DFT results

## cubic BaAgSn (#198)
r²SCAN results
remark: doubtful: it includes the strain energy of another functional's geometry
ΔEf: -0.48 eV per atom

## orthorhombic LaPdCuSn₂ (#67), Co atom occupying a Pd lattice site, on 1 of 6 sublattice sites
HSE results
electronic density of states near the Fermi level (within about 0.4 eV): 0.352 states/eV per atom

## cubic Zr₃Au₂Al (#227), Li atom occupying an Au lattice site, on 1 of 8 sublattice sites
r²SCAN results
lattice parameter a: 12.33 angstrom
⟨dNN⟩ (dopant site, 12-fold coordination): 2.872 angstrom
per-atom volume change ΔV/V0: -0.632 %

## trigonal Nb₆C₅N (#162), neutral C self-interstitial, supercell size: 36 atoms
r²SCAN results
electronic density of states near the Fermi level (within about 0.4 eV): 0.375 states/eV per atom

## monoclinic ordered Hf₀.₅Zr₀.₅SSe (#8), freestanding sheet, number of layers: 1
r2SCAN+D3(BJ) results
conduction band minimum below the vacuum level: 5.06 eV

## tetragonal Co₂PtNiAl₂ (#99)
GGA-PBEsol results
computed VBM–CBM gap: 0.00 eV

## Ag2PdSn (P-6m2), Li substituting for Pd, 1 in 9
vdW-DF2 results
remark: doubtful
electronic density of states near the Fermi level (within about 0.4 eV): 0.463 states/eV per atom

## monoclinic Zr₄IrPtNi₂Ge₈ (#8)
LDA results
remark: doubtful: it includes the strain energy of another functional's geometry
ΔH_mix relative to Zr₂PtNiGe₄ (Pm) and Zr₂IrNiGe₄ (Pm): -3.089 meV/atom

## Zr3Pt2AuAl3 (P31m), Fe substituting for Pt, 1 in 6
LDA results
electronic density of states near the Fermi level (within about 0.4 eV): 0.496 states/eV per atom

## rhombohedral ordered Zn₀.₅Cd₀.₅Te (#160), In atom occupying a Zn lattice site, on 1 of 7 sublattice sites
PBE0 results
maximum local spin moment: 0.136 μ_B

## tetragonal AgSn₄Se₅ (#87), (110)-oriented surface, 6.5-Å-thick slab
GGA-PBEsol results
electronic density of states near the Fermi level (within about 0.2 eV): 0.363 states/eV per atom

## NbOBr2, sheet
HISS+SOC results
ionization energy: 6.74 eV

## tetragonal Zr₃Pd₅ (#123), Au atom occupying a Pd lattice site (site 2 of 3), on 1 of 20 sublattice sites
r²SCAN results
lattice parameter a: 3.469 angstrom
cell parameter along the c axis: 11.73 angstrom
⟨dNN⟩ (dopant site, 10-fold coordination): 2.868 angstrom
per-atom volume change ΔV/V0: 0.439 %

## tetragonal ScRu₂Ga₂ (#127)
PBEsol+DMFT results
max. long-lived d moment (PM state): 0.062 μ_B
maximum short-time (τ = 0) d-shell moment: 1.463 μ_B
mass enhancement m*/m: 1.140

## tetragonal NbNi₄Al₅ (#123), (101)-oriented surface, 8.4-Å-thick slab
GGA-PBEsol results
γ_surf: 2.46 J/m^2

## tetragonal Ba₄Mg₃Ag (#123), (110)-oriented surface, 5.9-Å-thick slab
HISS results
work function φ: 2.31 eV

## trigonal Ga₅AlP₅As (#156), neutral Ga-site vacancy (site 1 of 5), pure-element reservoirs, 48-atom supercell
MACE-MPA-0 (machine-learned potential) results
defect formation energy: 3.11 eV

## gamma-GaSe (R3m), Re substituting for Ga (site 2 of 2), 12.5% Re
HSE results
remark: doubtful: the moment doesn't fit the electron count, so bands are partly filled on this k-mesh
computed largest spacing between adjacent energy levels near the Fermi level: 0.541 eV
computed E_LUMO − E_HOMO: 0.000 eV
net magnetic moment of the simulation cell (spin only): 1.778 μ_B
maximum local spin moment: 1.383 μ_B
experiment: undoped GaSe (R3m): band gap = 2.0 eV

## hexagonal Hf₅Ge₃ (#193), Sb atom occupying a Ge lattice site, on 1 of 12 sublattice sites
r2SCAN+SOC results
electronic density of states near the Fermi level (within about 0.4 eV): 0.501 states/eV per atom

## hexagonal Hf₄GaAsN₂ (#187)
LDA results
remark: doubtful: it includes the strain energy of another functional's geometry
ΔEf: -1.55 eV per atom

## triclinic ordered In₀.₅Ga₀.₅As₀.₅P₀.₅ (#1)
MACE-MPA-0 (machine-learned potential) results
cell volume per atom: 26.4 Å3/atom

## monoclinic Y₃Sc₂InN₆ (#10)
sX-LDA results
computed largest spacing between adjacent energy levels near the Fermi level: 1.146 eV
computed E_LUMO − E_HOMO: 1.146 eV

## rhombohedral Pd₂Sn₄Sb (#166), neutral Sb antisite on the Pd site, pure-element reservoirs, 28-atom supercell
LAK results
remark: doubtful: it includes the strain energy of another functional's geometry
defect formation energy: 2.47 eV

## rhombohedral TiCoAl₂ (#166), (11-20)-oriented surface, 4.1-Å-thick slab
HSE results
remark: doubtful: it includes the strain energy of another functional's geometry
γ_surf: 1.61 J/m^2

## CaZrO3 (R-3), (0001) surface, 10.1 Å film
rigid-ion Morse (force field) results
γ_surf: 0.95 J/m^2

## Cd3Hg2ZnS6 (P3m1), Cl substituting for S (next to 4 Cd), 1 in 18
r2SCAN+rVV10 results
computed largest spacing between adjacent energy levels near the Fermi level: 0.409 eV
computed E_LUMO − E_HOMO: 0.000 eV

## tetragonal K₂NiBr₅ (#107), neutral H at an interstitial site, supercell size: 32 atoms
GGA-PBEsol results
net magnetic moment of the simulation cell (spin only): 3 μ_B
maximum local spin moment: 0.578 μ_B

## tetragonal CrMn₂Ni (#123), vanadium atom occupying a Cr lattice site, on 1 of 8 sublattice sites
SevenNet-l3i5 (machine-learned potential) results
remark: doubtful: it relaxed to a cell whose proportions differ from the given one's by over 8%
substitution energy: -0.12 eV

## rhombohedral Ti₂Ta₂Ru₃Cu (#160), neutral Ta antisite on the Ru site (site 2 of 3), supercell size: 32 atoms
r²SCAN results
average outward breathing displacement of the defect's nearest neighbours: 0.008 angstrom
displacement d_max of the most displaced host atom: 0.047 angstrom

## rhombohedral YSc₂AlN₄ (#166), neutral Al antisite on the Sc site, supercell size: 32 atoms
CAM-B3LYP results
computed largest spacing between adjacent energy levels near the Fermi level: 4.181 eV
computed E_LUMO − E_HOMO: 4.181 eV

## rhombohedral Mo₄C₃ (#160)
GGA-PBEsol results
ΔEf: -0.05 eV per atom

## tetragonal RhPt₅Pd₄ (#123), (110)-oriented surface, 7.8-Å-thick slab
GGA-PBEsol results
γ_surf: 2.18 J/m^2